DFT results

## monoclinic Bi$_{3}$InS$_{6}$ (space group P2$_{1}$/m)
rev-vdW-DF2 results
density: 6.06 g/cm^3
decomposition energy (negative if stable): 16 meV/atom

## monoclinic LiTeO$_{2}$Br (space group P2$_{1}$/m)
r²SCAN results
total magnetic moment per atom: 0.0 μB per atom

## tetragonal Zr$_{4}$AuIn$_{3}$ (space group P4/mmm)
r²SCAN results
total magnetic moment per atom: 0.0 μB per atom

## cubic MoZn$_{7}$ (space group Fm-3m)
r²SCAN, Reuss's bound at 300 K results
r2SCAN-calculated K$_{Reuss}$ at 300 K: 110.7 GPa

## orthorhombic scandium chromite (space group Pnma)
HSE06 results
total magnetic moment per atom: 0.0 μB per atom

## hexagonal BaIn$_{2}$P$_{2}$ (space group P6$_{3}$/mmc)
DD-RSH-CAM with spin-orbit coupling results
calculated bandgap energy: 0.8 eV

## Mn3Si2Se6 (space group P-31c), (0001) surface
r²SCAN results
remark: may be polar
γ$_{surf}$: 0.6 J m⁻²

## monoclinic Ag$_{2}$CdGeSe$_{4}$ (space group Pc)
HSE06 results
heat of formation: -0.4 eV per atom

## monoclinic Y$_{2}$MgZrO$_{6}$ (space group P2$_{1}$/c)
r²SCAN results
total magnetic moment per atom: 0.0 μB per atom

## tetragonal NbBO$_{4}$ (space group I4$_{1}$/amd)
r²SCAN results
compression modulus: 279 GPa

## tetragonal Ni$_{4}$Ir (space group I4/m), (101) face
r²SCAN results
γ$_{surf}$: 2.5 J m⁻²

## α-AlF3 (space group R-3c)
diffusion Monte Carlo on cohesion (with LDA's fixed nodes, against r²SCAN) results
diffusion Monte Carlo correction to the cohesive energy: 0.04 eV per atom

## cubic CrIn$_{4}$ (space group Im-3m)
r²SCAN results
heat of formation: 0.0 eV per atom

## double perovskite Sr$_{2}$CoTeO$_{6}$, transition: Néel
HSE06 fit to orders, Monte Carlo results
Néel temperature from HSE06 energy mapping: 15 K
experimental value: Néel temperature = 15 K (on a powder)

## monoclinic Hg$_{2}$InBi$_{5}$ (space group Cm)
r²SCAN+rVV10 results
heat of formation: 0.1 eV per atom

## hexagonal TiPo (space group P6$_{3}$/mmc)
r²SCAN results
compression modulus: 51 GPa

## SnSe3 (space group P21/m)
HSE06 results
calculated bandgap energy: 0.0 eV

## orthorhombic Cu$_{2}$CdSiS$_{4}$ (space group Pmn2$_{1}$), (120) face
r²SCAN+rVV10 results
γ$_{surf}$: 0.5 J m⁻²

## orthorhombic InAsSe (space group Pnma), (001) face
r²SCAN+rVV10 results
γ$_{surf}$: 0.2 J m⁻²

## orthorhombic HfCoGe (space group Pnma), (101) face
r²SCAN results
γ$_{surf}$: 1.9 J m⁻²

## orthorhombic Zr$_{3}$S (space group Cmcm), (041) face
r²SCAN results
γ$_{surf}$: 1.5 J m⁻²

## tetragonal thallium indium ditelluride
GLLB-SC results
calculated ΔE$_{g}$ (smallest vertical gap minus band gap, GLLB-SC): 0.29 eV

## chalcopyrite zinc tin phosphide (space group I-42d), (213) face
r²SCAN+rVV10 results
remark: may be polar
γ$_{surf}$: 1.1 J m⁻²

## L12 CoNi$_{3}$
PBEsol+DMFT at 600 K with a fixed double counting, paramagnetic results
paramagnetic DMFT band gap: 0.0 eV
DFT+DMFT mass enhancement factor: 2.57
γ$_{DMFT}$ per f.u.: 91.8 mJ/(mol K²)
largest instantaneous local magnetic moment along one axis from DMFT: 1.77 μB
maximum single-axis long-lived local moment of the paramagnetic phase from DMFT: 1.33 μB